Relaxed structures from a DFT study of Na on Mo's site in MoSe2 (P63/mmc)

They can include metastable forms and reference structures, such as a clean host or a free molecule. Learned potentials proposed many of the starting structures, and made any amorphous part.

A periodic cell (Mo17NaSe36, charge -1), relaxed in HSE06 with forces of up to 0.11 eV/Å left:
54
Lattice="9.916 0 0 4.958 8.5875 0 0 0 13.0926" pbc="T T T"
Se 1.839 0.825 1.575
Se 5.002 0.946 1.617
Se 8.208 0.92 1.605
Se 9.901 4.053 1.579
Se 4.961 6.673 1.649
Se 8.3 6.702 1.577
Se 11.583 6.729 1.615
Se 3.227 3.773 1.682
Se 6.616 3.819 1.653
Mo 3.369 1.79 3.275
Mo 6.593 1.885 3.273
Na 10.001 1.961 3.265
Mo 4.932 4.75 3.273
Mo 8.213 4.898 3.275
Mo 11.499 4.89 3.273
Mo 6.688 7.523 3.269
Mo 9.933 7.646 3.274
Mo 13.2 7.62 3.273
Se 5.006 0.945 4.931
Se 8.216 0.921 4.936
Se 3.228 3.773 4.866
Se 6.616 3.818 4.894
Se 4.963 6.675 4.894
Se 11.584 6.727 4.931
Se 1.835 0.828 4.964
Se 9.901 4.048 4.968
Se 8.297 6.704 4.969
Se 3.318 1.914 8.181
Se 6.624 1.915 8.181
Se 9.93 1.916 8.181
Se 4.966 4.776 8.181
Se 8.273 4.777 8.181
Se 11.58 4.779 8.18
Se 6.621 7.639 8.183
Se 9.929 7.642 8.183
Se 13.234 7.643 8.18
Mo 1.671 0.963 9.82
Mo 4.975 0.967 9.819
Mo 8.28 0.966 9.819
Mo 3.319 3.825 9.819
Mo 6.625 3.826 9.819
Mo 9.932 3.831 9.818
Mo 4.972 6.689 9.819
Mo 8.277 6.689 9.819
Mo 11.587 6.69 9.819
Se 3.318 1.914 11.459
Se 6.625 1.914 11.458
Se 9.93 1.917 11.457
Se 4.967 4.775 11.456
Se 8.273 4.777 11.454
Se 11.581 4.779 11.457
Se 6.621 7.638 11.457
Se 9.93 7.64 11.455
Se 13.234 7.641 11.457

A periodic cell (Mo17NaSe36, charge -1, net moment 4 μB), relaxed in HSE06 with forces of up to 0.10 eV/Å left:
54
Lattice="9.916 0 0 4.958 8.5875 0 0 0 13.0926" pbc="T T T"
Se 1.782 0.856 1.573
Se 4.963 0.93 1.599
Se 8.168 0.896 1.601
Se 9.899 3.993 1.565
Se 8.285 6.697 1.605
Se 11.549 6.702 1.6
Se 3.273 3.802 1.66
Se 6.628 3.815 1.657
Se 4.961 6.691 1.658
Mo 3.356 1.853 3.27
Mo 6.554 1.871 3.269
Na 9.966 1.95 3.272
Mo 4.947 4.761 3.27
Mo 11.545 4.847 3.269
Mo 8.27 4.855 3.269
Mo 6.683 7.594 3.27
Mo 9.919 7.638 3.27
Mo 13.159 7.599 3.271
Se 4.965 0.928 4.941
Se 8.166 0.894 4.94
Se 3.273 3.801 4.88
Se 6.628 3.814 4.881
Se 4.962 6.69 4.883
Se 8.286 6.695 4.935
Se 11.549 6.7 4.939
Se 1.786 0.855 4.969
Se 9.899 3.992 4.974
Se 3.305 1.908 8.179
Se 6.611 1.908 8.18
Se 9.917 1.909 8.178
Se 4.957 4.771 8.177
Se 8.261 4.77 8.179
Se 11.568 4.771 8.178
Se 6.609 7.632 8.179
Se 9.915 7.633 8.181
Se 13.222 7.634 8.179
Mo 1.656 0.957 9.816
Mo 4.961 0.958 9.816
Mo 8.268 0.958 9.816
Mo 3.309 3.82 9.816
Mo 6.613 3.82 9.816
Mo 9.919 3.821 9.816
Mo 4.961 6.681 9.816
Mo 8.264 6.681 9.816
Mo 11.573 6.681 9.815
Se 3.305 1.908 11.454
Se 6.612 1.908 11.453
Se 9.917 1.909 11.454
Se 4.957 4.77 11.454
Se 8.261 4.77 11.453
Se 11.569 4.771 11.453
Se 6.609 7.632 11.453
Se 9.915 7.632 11.451
Se 13.222 7.633 11.452

A periodic cell (Mo17NaSe36, charge -2, net moment 1 μB), relaxed in HSE06:
54
Lattice="9.916 0 0 4.958 8.5875 0 0 0 13.0926" pbc="T T T"
Se 1.802 0.868 1.568
Se 8.166 0.905 1.586
Se 4.972 0.956 1.618
Se 9.901 4.002 1.579
Se 8.293 6.705 1.599
Se 11.558 6.711 1.611
Se 3.266 3.811 1.669
Se 6.627 3.827 1.659
Se 4.958 6.719 1.667
Mo 3.361 1.855 3.272
Mo 6.564 1.887 3.273
Na 9.949 1.934 3.279
Mo 4.95 4.782 3.273
Mo 8.264 4.872 3.275
Mo 11.532 4.87 3.272
Mo 6.707 7.599 3.271
Mo 9.918 7.646 3.272
Mo 13.149 7.625 3.273
Se 4.973 0.954 4.927
Se 3.266 3.81 4.876
Se 6.626 3.826 4.887
Se 4.959 6.719 4.878
Se 8.292 6.707 4.946
Se 11.558 6.71 4.933
Se 1.805 0.867 4.976
Se 8.162 0.901 4.964
Se 9.901 4.004 4.971
Se 3.306 1.909 8.174
Se 6.612 1.908 8.174
Se 9.917 1.909 8.174
Se 4.957 4.772 8.175
Se 8.262 4.771 8.174
Se 11.568 4.771 8.173
Se 6.609 7.634 8.175
Se 9.916 7.636 8.178
Se 13.221 7.637 8.172
Mo 1.659 0.956 9.814
Mo 4.962 0.962 9.815
Mo 8.266 0.958 9.814
Mo 3.307 3.819 9.814
Mo 6.614 3.819 9.814
Mo 9.92 3.824 9.813
Mo 4.96 6.684 9.814
Mo 8.263 6.681 9.814
Mo 11.576 6.682 9.813
Se 9.918 7.633 11.45
Se 3.305 1.908 11.456
Se 6.613 1.907 11.455
Se 9.917 1.909 11.453
Se 4.957 4.77 11.452
Se 8.263 4.77 11.452
Se 11.569 4.771 11.453
Se 6.61 7.634 11.454
Se 13.221 7.636 11.454

A periodic cell (Mo17NaSe36, net moment 3 μB), relaxed in HSE06 with forces of up to 0.11 eV/Å left:
54
Lattice="9.916 0 0 4.958 8.5875 0 0 0 13.0926" pbc="T T T"
Se 1.802 0.845 1.581
Se 4.975 0.942 1.62
Se 8.173 0.889 1.594
Se 9.908 4.013 1.587
Se 4.968 6.687 1.65
Se 8.294 6.705 1.597
Se 11.564 6.71 1.606
Se 3.283 3.807 1.661
Se 6.634 3.817 1.654
Mo 3.347 1.859 3.273
Mo 6.59 1.888 3.273
Na 9.978 1.955 3.273
Mo 4.959 4.767 3.273
Mo 8.281 4.868 3.274
Mo 11.537 4.855 3.273
Mo 6.688 7.584 3.272
Mo 9.93 7.641 3.273
Mo 13.184 7.6 3.273
Se 4.976 0.941 4.926
Se 3.283 3.806 4.885
Se 6.634 3.816 4.893
Se 4.969 6.687 4.895
Se 8.293 6.706 4.949
Se 11.565 6.708 4.939
Se 1.804 0.844 4.964
Se 8.174 0.888 4.951
Se 9.908 4.012 4.959
Se 3.318 1.915 8.183
Se 6.623 1.915 8.183
Se 9.93 1.916 8.181
Se 4.97 4.777 8.182
Se 8.274 4.778 8.183
Se 11.581 4.778 8.181
Se 6.622 7.639 8.184
Se 9.929 7.641 8.184
Se 13.235 7.641 8.183
Mo 1.669 0.964 9.819
Mo 4.974 0.966 9.818
Mo 8.281 0.965 9.819
Mo 3.321 3.827 9.818
Mo 6.626 3.827 9.819
Mo 9.932 3.829 9.818
Mo 4.974 6.689 9.819
Mo 8.278 6.689 9.818
Mo 11.586 6.689 9.818
Se 3.318 1.915 11.455
Se 6.624 1.915 11.454
Se 9.929 1.917 11.455
Se 4.97 4.777 11.455
Se 8.274 4.778 11.453
Se 11.581 4.779 11.454
Se 6.622 7.639 11.453
Se 9.929 7.641 11.452
Se 13.234 7.64 11.454

A periodic cell (Mo17NaSe36, charge +1), relaxed in DD-RSH-CAM:
54
Lattice="9.916 0 0 4.958 8.5875 0 0 0 13.0926" pbc="T T T"
Se 1.812 0.855 1.561
Se 5.003 0.95 1.635
Se 8.172 0.875 1.566
Se 3.268 3.801 1.648
Se 9.871 4.003 1.57
Se 4.977 6.68 1.633
Se 8.277 6.706 1.574
Se 11.543 6.672 1.617
Se 6.628 3.804 1.659
Mo 3.324 1.845 3.248
Mo 13.178 7.632 3.224
Mo 6.593 1.87 3.318
Na 9.945 1.933 3.271
Mo 4.945 4.758 3.27
Mo 11.526 4.826 3.287
Mo 8.254 4.872 3.265
Mo 6.69 7.575 3.279
Mo 9.909 7.631 3.27
Se 4.931 0.941 4.917
Se 3.268 3.795 4.887
Se 6.625 3.833 4.91
Se 4.953 6.694 4.882
Se 11.584 6.723 4.91
Se 1.779 0.827 4.971
Se 8.151 0.909 4.976
Se 9.913 4.019 4.979
Se 8.291 6.685 4.967
Se 3.307 1.907 8.182
Se 6.611 1.902 8.177
Se 9.917 1.907 8.18
Se 4.955 4.771 8.182
Se 8.264 4.771 8.179
Se 11.568 4.771 8.178
Se 6.609 7.63 8.182
Se 9.916 7.633 8.183
Se 13.223 7.633 8.182
Mo 1.658 0.958 9.817
Mo 4.964 0.959 9.816
Mo 8.268 0.958 9.816
Mo 3.308 3.82 9.816
Mo 6.615 3.819 9.81
Mo 9.921 3.823 9.814
Mo 4.961 6.684 9.82
Mo 8.265 6.682 9.815
Mo 11.575 6.684 9.816
Se 6.612 1.91 11.449
Se 4.957 4.768 11.45
Se 8.26 4.771 11.449
Se 11.568 4.772 11.45
Se 9.915 7.633 11.449
Se 3.304 1.907 11.454
Se 9.915 1.91 11.451
Se 6.611 7.634 11.451
Se 13.217 7.636 11.454

A periodic cell (Mo17NaSe36, net moment 1 μB), relaxed in DD-RSH-CAM with forces of up to 0.17 eV/Å left:
54
Lattice="9.916 0 0 4.958 8.5875 0 0 0 13.0926" pbc="T T T"
Se 1.816 0.848 1.565
Se 8.191 0.894 1.573
Se 5.001 0.955 1.634
Se 9.889 4.034 1.578
Se 4.975 6.672 1.642
Se 8.287 6.719 1.577
Se 11.57 6.704 1.623
Se 3.26 3.795 1.66
Se 6.64 3.813 1.657
Mo 3.335 1.83 3.26
Mo 6.608 1.87 3.291
Na 9.966 1.946 3.267
Mo 4.951 4.747 3.273
Mo 11.527 4.848 3.284
Mo 8.259 4.898 3.267
Mo 6.682 7.556 3.278
Mo 9.921 7.641 3.273
Mo 13.201 7.621 3.259
Se 4.968 0.952 4.915
Se 3.263 3.788 4.885
Se 6.641 3.824 4.898
Se 4.967 6.676 4.897
Se 11.587 6.725 4.92
Se 1.799 0.833 4.973
Se 8.186 0.912 4.967
Se 9.912 4.034 4.975
Se 8.295 6.703 4.97
Se 3.318 1.914 8.182
Se 6.623 1.913 8.18
Se 9.93 1.915 8.182
Se 4.967 4.777 8.182
Se 8.274 4.778 8.182
Se 11.581 4.779 8.18
Se 6.621 7.639 8.184
Se 9.929 7.642 8.184
Se 13.235 7.641 8.182
Mo 1.671 0.964 9.82
Mo 4.976 0.967 9.819
Mo 8.281 0.966 9.819
Mo 3.32 3.827 9.819
Mo 6.626 3.827 9.817
Mo 9.933 3.83 9.818
Mo 4.973 6.689 9.82
Mo 8.278 6.69 9.819
Mo 11.588 6.69 9.819
Se 3.319 1.914 11.458
Se 6.624 1.915 11.456
Se 9.929 1.917 11.456
Se 4.969 4.775 11.455
Se 8.274 4.778 11.453
Se 11.581 4.779 11.455
Se 6.622 7.639 11.456
Se 9.93 7.641 11.454
Se 13.233 7.641 11.457

A periodic cell (Mo17NaSe36, charge -1, net moment 2 μB), relaxed in DD-RSH-CAM:
54
Lattice="9.916 0 0 4.958 8.5875 0 0 0 13.0926" pbc="T T T"
Se 1.79 0.862 1.571
Se 4.969 0.948 1.633
Se 8.145 0.88 1.556
Se 9.904 3.987 1.585
Se 8.282 6.696 1.596
Se 11.561 6.695 1.618
Se 3.28 3.806 1.658
Se 6.629 3.807 1.655
Se 4.959 6.699 1.652
Mo 3.334 1.852 3.267
Mo 6.581 1.875 3.274
Na 9.919 1.904 3.271
Mo 4.954 4.769 3.27
Mo 11.53 4.838 3.271
Mo 8.276 4.857 3.271
Mo 6.687 7.597 3.269
Mo 9.917 7.631 3.269
Mo 13.168 7.615 3.265
Se 4.963 0.946 4.907
Se 3.28 3.804 4.881
Se 6.628 3.809 4.889
Se 4.957 6.702 4.884
Se 8.284 6.694 4.943
Se 11.565 6.698 4.92
Se 1.789 0.859 4.966
Se 8.142 0.882 4.984
Se 9.909 3.988 4.958
Se 3.306 1.909 8.178
Se 6.611 1.908 8.177
Se 9.917 1.908 8.178
Se 4.957 4.771 8.178
Se 8.263 4.771 8.177
Se 11.569 4.772 8.176
Se 6.61 7.634 8.179
Se 9.917 7.635 8.18
Se 13.222 7.635 8.177
Mo 1.659 0.957 9.817
Mo 4.962 0.961 9.816
Mo 8.266 0.957 9.816
Mo 3.308 3.82 9.816
Mo 6.615 3.82 9.815
Mo 9.92 3.823 9.815
Mo 4.961 6.683 9.817
Mo 8.265 6.682 9.816
Mo 11.575 6.683 9.816
Se 3.306 1.908 11.456
Se 6.612 1.908 11.455
Se 9.916 1.909 11.454
Se 4.958 4.77 11.453
Se 8.263 4.771 11.453
Se 11.569 4.771 11.454
Se 6.611 7.633 11.455
Se 9.917 7.634 11.452
Se 13.221 7.634 11.455

A periodic cell (Mo17NaSe36, charge -2, net moment 3 μB), relaxed in DD-RSH-CAM:
54
Lattice="9.916 0 0 4.958 8.5875 0 0 0 13.0926" pbc="T T T"
Se 1.776 0.873 1.565
Se 4.966 0.94 1.613
Se 8.161 0.894 1.568
Se 9.907 3.973 1.565
Se 8.283 6.695 1.607
Se 11.557 6.697 1.611
Se 3.275 3.801 1.663
Se 6.632 3.807 1.66
Se 4.959 6.703 1.662
Mo 3.353 1.847 3.269
Mo 6.56 1.86 3.27
Na 9.931 1.919 3.271
Mo 4.952 4.766 3.27
Mo 8.279 4.849 3.269
Mo 11.539 4.846 3.27
Mo 6.686 7.608 3.27
Mo 9.919 7.636 3.27
Mo 13.152 7.613 3.27
Se 4.966 0.939 4.926
Se 3.275 3.801 4.877
Se 6.632 3.808 4.878
Se 4.959 6.703 4.878
Se 8.285 6.692 4.933
Se 11.558 6.697 4.928
Se 1.777 0.871 4.975
Se 8.159 0.894 4.972
Se 9.908 3.972 4.975
Se 3.305 1.908 8.176
Se 6.612 1.907 8.175
Se 9.917 1.909 8.176
Se 4.957 4.772 8.177
Se 8.263 4.771 8.175
Se 11.568 4.771 8.174
Se 6.609 7.634 8.176
Se 9.915 7.635 8.179
Se 13.222 7.636 8.174
Mo 1.659 0.956 9.816
Mo 4.962 0.961 9.817
Mo 8.266 0.957 9.816
Mo 3.308 3.819 9.816
Mo 6.614 3.819 9.815
Mo 9.92 3.824 9.816
Mo 4.961 6.684 9.817
Mo 8.263 6.681 9.816
Mo 11.575 6.682 9.815
Se 3.305 1.907 11.458
Se 6.613 1.907 11.458
Se 9.917 1.909 11.456
Se 4.958 4.77 11.455
Se 8.263 4.77 11.456
Se 11.569 4.771 11.456
Se 6.61 7.634 11.457
Se 9.916 7.632 11.453
Se 13.221 7.635 11.457

A periodic cell (Mo17NaSe36, charge -3), relaxed in DD-RSH-CAM:
54
Lattice="9.916 0 0 4.958 8.5875 0 0 0 13.0926" pbc="T T T"
Se 1.787 0.868 1.564
Se 4.974 0.937 1.595
Se 8.173 0.904 1.592
Se 9.914 3.989 1.566
Se 8.282 6.696 1.603
Se 11.56 6.718 1.592
Se 3.25 3.785 1.683
Se 6.624 3.806 1.66
Se 4.952 6.692 1.659
Mo 3.378 1.805 3.271
Mo 6.554 1.863 3.267
Na 9.957 1.933 3.271
Mo 4.948 4.762 3.27
Mo 8.261 4.863 3.27
Mo 11.516 4.896 3.268
Mo 6.679 7.574 3.27
Mo 9.926 7.644 3.27
Mo 13.16 7.598 3.273
Se 4.979 0.936 4.944
Se 8.174 0.9 4.948
Se 3.248 3.787 4.856
Se 6.625 3.805 4.877
Se 4.952 6.691 4.884
Se 8.284 6.695 4.937
Se 11.559 6.712 4.947
Se 1.79 0.867 4.976
Se 9.912 3.986 4.974
Se 3.305 1.907 8.172
Se 6.612 1.906 8.173
Se 9.917 1.91 8.175
Se 4.956 4.771 8.174
Se 8.263 4.77 8.172
Se 11.567 4.771 8.171
Se 6.609 7.634 8.172
Se 9.914 7.635 8.177
Se 13.221 7.638 8.17
Mo 1.66 0.954 9.815
Mo 4.961 0.961 9.817
Mo 8.266 0.957 9.816
Mo 3.307 3.818 9.816
Mo 6.614 3.818 9.816
Mo 9.919 3.825 9.816
Mo 4.96 6.683 9.816
Mo 8.261 6.68 9.816
Mo 11.576 6.681 9.814
Se 3.304 1.906 11.461
Se 6.614 1.905 11.462
Se 9.917 1.909 11.457
Se 4.957 4.769 11.457
Se 8.262 4.77 11.459
Se 11.569 4.771 11.459
Se 6.609 7.634 11.46
Se 9.917 7.631 11.455
Se 13.221 7.636 11.459

A periodic cell (Mo17NaSe36, charge -4, net moment 1 μB), relaxed in DD-RSH-CAM with forces of up to 0.11 eV/Å left:
54
Lattice="9.916 0 0 4.958 8.5875 0 0 0 13.0926" pbc="T T T"
Se 1.785 0.89 1.576
Se 8.164 0.905 1.589
Se 4.966 0.952 1.598
Se 9.912 3.966 1.571
Se 8.297 6.696 1.602
Se 11.549 6.699 1.592
Se 3.282 3.818 1.668
Se 6.625 3.827 1.659
Se 4.961 6.742 1.68
Mo 3.386 1.871 3.275
Mo 6.536 1.887 3.269
Na 9.939 1.933 3.283
Mo 4.954 4.796 3.273
Mo 8.261 4.869 3.273
Mo 11.549 4.877 3.273
Mo 6.726 7.616 3.274
Mo 9.921 7.637 3.273
Mo 13.112 7.614 3.276
Se 4.972 0.949 4.946
Se 3.282 3.82 4.879
Se 6.626 3.825 4.881
Se 4.962 6.738 4.873
Se 8.297 6.695 4.944
Se 1.795 0.886 4.976
Se 8.162 0.901 4.961
Se 9.91 3.968 4.98
Se 11.547 6.696 4.955
Se 3.305 1.909 8.166
Se 6.612 1.906 8.169
Se 9.918 1.91 8.17
Se 4.959 4.776 8.167
Se 8.263 4.77 8.164
Se 11.568 4.77 8.166
Se 6.609 7.632 8.165
Se 9.917 7.637 8.173
Se 13.22 7.638 8.163
Mo 1.663 0.951 9.812
Mo 4.959 0.965 9.817
Mo 8.266 0.956 9.813
Mo 3.31 3.82 9.813
Mo 6.614 3.819 9.812
Mo 9.918 3.828 9.814
Mo 4.96 6.685 9.813
Mo 8.258 6.678 9.812
Mo 11.577 6.678 9.812
Se 3.303 1.908 11.462
Se 6.616 1.906 11.462
Se 9.919 1.909 11.454
Se 4.961 4.772 11.458
Se 8.26 4.769 11.46
Se 11.569 4.77 11.459
Se 6.611 7.634 11.46
Se 9.918 7.631 11.453
Se 13.22 7.637 11.459

A periodic cell (Mo17NaSe36, charge -5), relaxed in DD-RSH-CAM:
54
Lattice="9.916 0 0 4.958 8.5875 0 0 0 13.0926" pbc="T T T"
Se 1.764 0.879 1.571
Se 4.965 0.936 1.578
Se 8.149 0.888 1.551
Se 6.625 3.807 1.643
Se 9.912 3.968 1.565
Se 8.279 6.695 1.606
Se 11.561 6.704 1.587
Se 3.272 3.795 1.658
Se 4.959 6.695 1.656
Mo 3.382 1.838 3.26
Mo 6.528 1.869 3.253
Na 9.912 1.907 3.252
Mo 4.953 4.764 3.259
Mo 8.268 4.851 3.255
Mo 11.546 4.869 3.258
Mo 6.676 7.591 3.264
Mo 9.923 7.639 3.26
Mo 13.155 7.576 3.266
Se 4.972 0.936 4.939
Se 3.271 3.797 4.86
Se 6.632 3.805 4.861
Se 9.909 3.951 4.943
Se 4.958 6.688 4.878
Se 8.281 6.69 4.914
Se 11.558 6.695 4.936
Se 1.77 0.879 4.951
Se 8.158 0.888 4.962
Se 4.964 4.776 8.149
Se 13.222 7.641 8.148
Se 3.306 1.909 8.158
Se 6.615 1.902 8.155
Se 9.922 1.913 8.165
Se 8.257 4.768 8.154
Se 11.57 4.769 8.159
Se 6.604 7.623 8.153
Se 9.917 7.636 8.161
Mo 1.669 0.94 9.802
Mo 4.962 0.963 9.807
Mo 8.268 0.957 9.805
Mo 3.322 3.826 9.804
Mo 6.608 3.814 9.804
Mo 9.913 3.839 9.808
Mo 4.956 6.679 9.805
Mo 8.254 6.674 9.805
Mo 11.578 6.679 9.803
Se 9.923 1.91 11.445
Se 11.573 4.771 11.45
Se 9.919 7.633 11.449
Se 3.305 1.909 11.452
Se 6.617 1.903 11.462
Se 4.966 4.773 11.46
Se 8.25 4.769 11.455
Se 6.606 7.629 11.458
Se 13.219 7.638 11.454

A periodic cell (Mo17NaSe36, charge -3), relaxed in DD-RSH-CAM:
54
Lattice="9.916 0 0 4.958 8.5875 0 0 0 13.0926" pbc="T T T"
Se 1.776 0.864 1.582
Se 8.129 0.874 1.58
Se 4.942 0.952 1.625
Se 9.905 3.963 1.59
Se 8.299 6.69 1.591
Se 11.548 6.671 1.604
Se 3.302 3.82 1.652
Se 6.638 3.813 1.656
Se 4.964 6.725 1.666
Mo 3.339 1.895 3.269
Mo 6.55 1.883 3.27
Na 9.91 1.902 3.272
Mo 4.968 4.785 3.27
Mo 11.564 4.827 3.269
Mo 8.28 4.872 3.27
Mo 6.726 7.594 3.268
Mo 9.911 7.616 3.269
Mo 13.137 7.589 3.269
Se 4.944 0.949 4.913
Se 3.3 3.821 4.886
Se 6.637 3.812 4.881
Se 4.966 6.725 4.874
Se 8.298 6.691 4.946
Se 11.549 6.668 4.933
Se 1.778 0.863 4.952
Se 8.13 0.87 4.959
Se 9.905 3.961 4.953
Se 3.305 1.909 8.171
Se 6.613 1.906 8.17
Se 9.917 1.909 8.176
Se 4.959 4.774 8.174
Se 8.266 4.771 8.17
Se 11.566 4.77 8.167
Se 6.612 7.635 8.171
Se 9.917 7.638 8.176
Se 13.219 7.637 8.168
Mo 1.661 0.955 9.816
Mo 4.961 0.965 9.818
Mo 8.262 0.955 9.816
Mo 3.305 3.818 9.816
Mo 6.617 3.817 9.816
Mo 9.92 3.826 9.817
Mo 4.961 6.686 9.817
Mo 8.263 6.68 9.816
Mo 11.578 6.678 9.816
Se 3.303 1.906 11.466
Se 6.613 1.905 11.465
Se 9.917 1.909 11.457
Se 4.96 4.771 11.458
Se 8.264 4.77 11.461
Se 11.569 4.77 11.462
Se 6.613 7.637 11.463
Se 9.919 7.633 11.458
Se 13.22 7.637 11.463

A periodic cell (Mo17NaSe36, charge -1), relaxed in DD-RSH-CAM:
54
Lattice="9.916 0 0 4.958 8.5875 0 0 0 13.0926" pbc="T T T"
Se 1.837 0.825 1.571
Se 5.002 0.948 1.617
Se 8.21 0.921 1.6
Se 9.9 4.052 1.576
Se 4.962 6.673 1.647
Se 8.299 6.702 1.577
Se 11.584 6.728 1.616
Se 3.229 3.774 1.679
Se 6.616 3.82 1.65
Mo 3.366 1.794 3.275
Mo 6.595 1.888 3.273
Na 10.002 1.961 3.264
Mo 4.932 4.75 3.273
Mo 8.213 4.895 3.275
Mo 11.5 4.886 3.273
Mo 6.687 7.524 3.269
Mo 9.932 7.645 3.274
Mo 13.203 7.621 3.273
Se 5.006 0.946 4.931
Se 8.217 0.922 4.94
Se 3.23 3.774 4.869
Se 6.615 3.819 4.896
Se 4.963 6.674 4.897
Se 11.585 6.726 4.931
Se 1.833 0.828 4.967
Se 9.9 4.047 4.971
Se 8.296 6.704 4.97
Se 3.318 1.914 8.18
Se 6.624 1.914 8.18
Se 9.93 1.916 8.181
Se 4.966 4.776 8.181
Se 8.272 4.777 8.18
Se 11.58 4.779 8.178
Se 6.621 7.639 8.183
Se 9.929 7.642 8.183
Se 13.233 7.643 8.179
Mo 1.671 0.963 9.82
Mo 4.975 0.968 9.819
Mo 8.28 0.966 9.819
Mo 3.319 3.825 9.819
Mo 6.625 3.826 9.819
Mo 9.932 3.831 9.818
Mo 4.972 6.689 9.819
Mo 8.277 6.689 9.819
Mo 11.588 6.69 9.819
Se 3.318 1.914 11.46
Se 6.625 1.914 11.459
Se 9.929 1.917 11.458
Se 4.966 4.775 11.457
Se 8.273 4.777 11.455
Se 11.581 4.779 11.458
Se 6.62 7.638 11.458
Se 9.93 7.64 11.455
Se 13.233 7.641 11.458

A periodic cell (Mo17NaSe36, charge -1, net moment 4 μB), relaxed in DD-RSH-CAM:
54
Lattice="9.916 0 0 4.958 8.5875 0 0 0 13.0926" pbc="T T T"
Se 1.781 0.856 1.571
Se 4.963 0.93 1.598
Se 8.169 0.897 1.598
Se 9.899 3.992 1.563
Se 8.285 6.697 1.603
Se 11.549 6.703 1.599
Se 3.273 3.802 1.659
Se 6.628 3.815 1.656
Se 4.961 6.691 1.657
Mo 3.354 1.853 3.27
Mo 6.555 1.871 3.269
Na 9.966 1.949 3.272
Mo 4.947 4.761 3.27
Mo 11.543 4.846 3.269
Mo 8.271 4.855 3.269
Mo 6.683 7.595 3.27
Mo 9.919 7.638 3.27
Mo 13.159 7.6 3.271
Se 4.965 0.929 4.942
Se 8.168 0.896 4.943
Se 3.274 3.801 4.88
Se 6.628 3.814 4.882
Se 4.962 6.69 4.883
Se 8.286 6.695 4.936
Se 11.549 6.7 4.94
Se 1.785 0.855 4.971
Se 9.899 3.991 4.976
Se 3.305 1.908 8.178
Se 6.61 1.908 8.179
Se 9.917 1.909 8.177
Se 4.957 4.771 8.176
Se 8.261 4.77 8.178
Se 11.568 4.77 8.177
Se 6.609 7.632 8.178
Se 9.914 7.633 8.181
Se 13.222 7.634 8.178
Mo 1.657 0.957 9.816
Mo 4.961 0.958 9.816
Mo 8.268 0.959 9.816
Mo 3.309 3.82 9.816
Mo 6.613 3.82 9.816
Mo 9.919 3.821 9.816
Mo 4.961 6.681 9.816
Mo 8.264 6.681 9.816
Mo 11.573 6.681 9.815
Se 3.304 1.908 11.455
Se 6.612 1.908 11.454
Se 9.917 1.909 11.455
Se 4.957 4.77 11.455
Se 8.261 4.77 11.454
Se 11.569 4.77 11.454
Se 6.609 7.632 11.454
Se 9.915 7.631 11.451
Se 13.221 7.633 11.453

A periodic cell (Mo17NaSe36, charge -2, net moment 1 μB), relaxed in DD-RSH-CAM:
54
Lattice="9.916 0 0 4.958 8.5875 0 0 0 13.0926" pbc="T T T"
Se 1.801 0.868 1.565
Se 8.168 0.906 1.582
Se 4.973 0.956 1.617
Se 9.9 4.001 1.576
Se 8.293 6.704 1.598
Se 11.558 6.712 1.611
Se 3.265 3.811 1.668
Se 6.626 3.827 1.658
Se 4.958 6.719 1.666
Mo 3.359 1.855 3.272
Mo 6.566 1.888 3.273
Na 9.95 1.934 3.279
Mo 4.949 4.782 3.273
Mo 8.264 4.87 3.275
Mo 11.53 4.868 3.272
Mo 6.708 7.6 3.271
Mo 9.918 7.646 3.272
Mo 13.15 7.626 3.273
Se 4.974 0.955 4.928
Se 3.265 3.81 4.877
Se 6.625 3.826 4.888
Se 4.959 6.72 4.879
Se 8.293 6.706 4.947
Se 11.558 6.71 4.934
Se 1.804 0.867 4.978
Se 8.165 0.902 4.968
Se 9.9 4.003 4.974
Se 3.306 1.908 8.173
Se 6.612 1.907 8.173
Se 9.917 1.909 8.174
Se 4.957 4.772 8.175
Se 8.262 4.771 8.173
Se 11.568 4.771 8.172
Se 6.609 7.634 8.174
Se 9.916 7.636 8.178
Se 13.221 7.637 8.171
Mo 1.659 0.956 9.814
Mo 4.962 0.962 9.815
Mo 8.266 0.958 9.814
Mo 3.307 3.819 9.814
Mo 6.614 3.819 9.814
Mo 9.919 3.824 9.813
Mo 4.96 6.684 9.815
Mo 8.263 6.681 9.814
Mo 11.576 6.682 9.813
Se 3.305 1.907 11.457
Se 6.613 1.907 11.457
Se 9.917 1.909 11.454
Se 4.957 4.77 11.453
Se 8.263 4.77 11.453
Se 11.569 4.771 11.454
Se 6.61 7.634 11.455
Se 9.917 7.633 11.45
Se 13.221 7.636 11.455

A periodic cell (Mo17NaSe36, net moment 3 μB), relaxed in DD-RSH-CAM:
54
Lattice="9.916 0 0 4.958 8.5875 0 0 0 13.0926" pbc="T T T"
Se 1.801 0.845 1.579
Se 4.974 0.943 1.621
Se 8.174 0.889 1.591
Se 9.907 4.012 1.584
Se 4.967 6.688 1.649
Se 8.294 6.705 1.595
Se 11.565 6.709 1.606
Se 3.285 3.808 1.659
Se 6.634 3.817 1.652
Mo 3.345 1.862 3.273
Mo 6.592 1.89 3.273
Na 9.977 1.954 3.273
Mo 4.959 4.768 3.273
Mo 8.281 4.867 3.274
Mo 11.539 4.851 3.273
Mo 6.689 7.584 3.272
Mo 9.93 7.641 3.273
Mo 13.185 7.601 3.273
Se 4.976 0.942 4.925
Se 3.285 3.807 4.887
Se 6.634 3.816 4.894
Se 4.968 6.688 4.896
Se 11.565 6.707 4.939
Se 1.803 0.844 4.966
Se 8.175 0.888 4.954
Se 9.907 4.01 4.962
Se 8.294 6.705 4.95
Se 3.318 1.915 8.182
Se 6.623 1.915 8.182
Se 9.929 1.916 8.181
Se 4.97 4.777 8.181
Se 8.274 4.778 8.182
Se 11.581 4.778 8.18
Se 6.622 7.639 8.183
Se 9.928 7.641 8.184
Se 13.234 7.641 8.182
Mo 1.669 0.965 9.819
Mo 4.974 0.966 9.818
Mo 8.281 0.965 9.819
Mo 3.321 3.827 9.818
Mo 6.626 3.827 9.819
Mo 9.932 3.829 9.818
Mo 4.974 6.689 9.819
Mo 8.278 6.689 9.818
Mo 11.586 6.689 9.818
Se 3.318 1.915 11.456
Se 6.624 1.915 11.455
Se 9.929 1.917 11.456
Se 4.969 4.777 11.456
Se 8.274 4.778 11.454
Se 11.581 4.778 11.455
Se 6.622 7.638 11.454
Se 9.929 7.64 11.453
Se 13.234 7.64 11.455
